DFT results

vdW-DF gives RuCo4Ni (Amm2) a density of states within about 0.2 eV of the Fermi level of 1.162 states/eV per atom, a spin polarisation near the Fermi level of -16.42 % and a largest spin moment on one atom of 1.643 μB.
r2SCAN+D3(BJ) predicts that TaPtS4 (P2/m, monoclinic) has a lattice constant a of 5.666 Å, a lattice constant b of 3.508 Å, a lattice constant c of 6.002 Å, a density of 7.019 g/cm³, a mean distance to the nearest neighbour of 2.422 Å and a β of the conventional cell of 90.27 °.
HSE03 gives V5RuGe2 (P-4m2) (-0.8% uniaxial strain along [100]) a volume of 13 Å³/atom.
In the lab, unstrained In2Si2O7 (C2/m) shows a highest zone-centre phonon of 1175 cm⁻¹ (infrared spectroscopy). DFT (PBEsol) gives thortveitite-type indium pyrosilicate (-1% uniaxial strain along [001]) (remark: without LO-TO splitting) a top optical phonon of 1135 cm-1.